1. monoclinic wolframite-type CuWO<sub>4</sub>, (010)-plane biaxial strain: +2%: r²SCAN (remark: not the ground state) softest optical mode frequency at q = 0 (negative if unstable) 83.63 cm-1
2. FrCdCl<sub>3</sub> in P6<sub>3</sub>/mmc, No. 194: HSE06 calculated energy band gap 5.0 eV
3. TeSe<sub>2</sub> in C2/m, No. 12, (100)-plane biaxial strain: -3%: rev-vdW-DF2 (remark: doubtful: the result may have an error that comes from the set-up or the analysis) strain along the (100) plane normal 2.124 %
4. Hg3PbS4 in P-43m: r²SCAN atomic volume 28 Å3/atom
5. W<sub>2</sub>MoGeC<sub>4</sub> in P3m1, No. 156: r²SCAN+rVV10 electronic DOS in a window of about ±0.2 eV centered on the Fermi energy 0.480 states/eV per atom
6. Zn6S3Se2Te in P3m1, -0.75% biaxial strain in the (0001) plane: r²SCAN calculated minimum direct band gap 0.758 eV
7. Al<sub>6</sub>As<sub>5</sub>Sb in P-4m2, No. 115: GGA-PBEsol formation energy per atom -0.4 eV per atom
8. Ga<sub>2</sub>AlN<sub>3</sub> in I-4m2, No. 119, (110)-plane biaxial strain: -2.25%: GGA-PBEsol calculated minimum direct band gap 2.453 eV; vs experiment: Ga2AlN3 (alloy, P63mc): band gap 4.09 eV (film, photoluminescence peak)
9. Na<sub>2</sub>TiCrSe<sub>4</sub> in P2/m, No. 10: r²SCAN (remark: doubtful) electronic DOS in a window of about ±0.2 eV centered on the Fermi energy 0.192 states/eV per atom
10. TeO<sub>2</sub> in C2, No. 5, at a pressure of 6 GPa: PET-OMat-S (machine-learned potential) average κ<sub>L</sub> at 300 K 3.296 W/(m·K), average lattice thermal conductivity of the isotopically pure crystal at 300 K 3.312 W/(m·K); vs experiment: TeO2 (paratellurite, P41212) at ambient pressure: thermal conductivity 3 W/(m K) (single crystal)
11. Ge3Sn in P-3m1: r²SCAN (remark: without LO-TO splitting) highest optical phonon frequency at Γ 278 cm-1
12. InAl<sub>3</sub>N<sub>3</sub>As in P3m1, No. 156: HSE06 (remark: doubtful: it includes the strain energy of another functional's geometry) formation energy per atom -0.6 eV per atom
13. CuNiO2 in C2/m: HSE06 (remark: doubtful: it relaxed to a cell whose proportions differ from the given one's by over 8%) magnetic moment 0.2 μB/atom
14. BeZnS<sub>2</sub> in Pmc2<sub>1</sub>, No. 26: optB88-vdW calculated minimum direct band gap 3.195 eV
15. Hf<sub>2</sub>GeN<sub>4</sub> in I-42d, No. 122: r²SCAN crystallographic density D<sub>x</sub> 9.043 g/cm3, mean distance to the closest neighbouring atom 1.916 Å, lattice parameter a 7.340 Å, unit-cell parameter c 6.621 Å, Hf–neighbour distance averaged over the 8 closest atoms 2.434 Å, Ge–neighbour distance averaged over the 8 closest atoms 2.410 Å
16. MgScTa in I4mm, No. 107: GGA-PBEsol (remark: without LO-TO splitting) highest optical phonon frequency at Γ 246 cm-1